Calculated properties

Task: estimate the rev-vdW-DF2 result for ZnPbO2 (P4mm) (+0.8% uniaxial strain along [110]).
Answer: lattice constant a 4.023 Å, lattice constant c 4.047 Å, density 7.721 g/cm³, mean distance to the nearest neighbour 2.123 Å, shortest distance from Pb to its first shell of neighbours 2.379 Å and longest distance from Pb to its first shell of neighbours 2.379 Å

Task: estimate the PET-OMat-S (machine-learned potential) result for W6C5 (C2/m).
Answer: volume 11.0 Å³ per atom

Q: What does PBE give for Li2TaPO6 (R3) (remark: without LO-TO splitting)?
A: The highest zone-center phonon frequency is 902 cm⁻¹.

Task: estimate the PET-MAD-S 1.6 (machine-learned potential) result for LaZr3Si4 (Pm, monoclinic).
Answer: lowest optical phonon at the zone centre (negative if imaginary) 120.9 cm⁻¹

Q: What does WC give for LiCo2GaO4 (C2/m)?
A: The calculated band gap is 0.00 eV.

Task: estimate the r²SCAN result for B2 RhAl (Pm-3m).
Answer: elastic constant C44 122.5 GPa, Poisson's ratio (Hill average) 0.289, longitudinal speed of sound in a polycrystal 6.626 km/s, transverse speed of sound in a polycrystal 3.611 km/s and elastic Debye temperature 507.5 K

Q: What does HSE06 give for LiCrO2 (C2/m, monoclinic)?
A: The largest spin moment on one atom is 2.869 μB.
As measured, LiCrO2 (R-3m) has an ordered moment of 2.68 μB (for Cr, neutron diffraction).

Task: estimate the PBE result for TaCoP (Pnma).
Answer: largest spin moment on one atom 0.000 μB

Q: What does PBE+D3(BJ) give for NbSeTe (P6_3mc, hexagonal)?
A: The energy relative to the P-6m2 order with 35% unlike pairs is -4.640 meV/atom.

Q: What does PBE give for a two-dimensional crystal of NbS2?
A: The work function is 6.07 eV.

Q: What does PBE give for rock-salt CdS (Fm-3m, cubic)?
A: The density is 5.803 g/cm³, the mean distance to the nearest neighbour is 2.744 Å, the lattice constant a is 5.489 Å and the mean distance from the S site to its 6 nearest neighbours is 2.744 Å.
In experiments on it, a = 5.464 Å (powder). In experiments on CdS (hexagonal, P63mc), the density is 4.82 g/cm³ (298 K).

Q: What does PBEsol give for BaAg2S2 (P-3m1)?
A: The calculated smallest direct gap is 0.881 eV.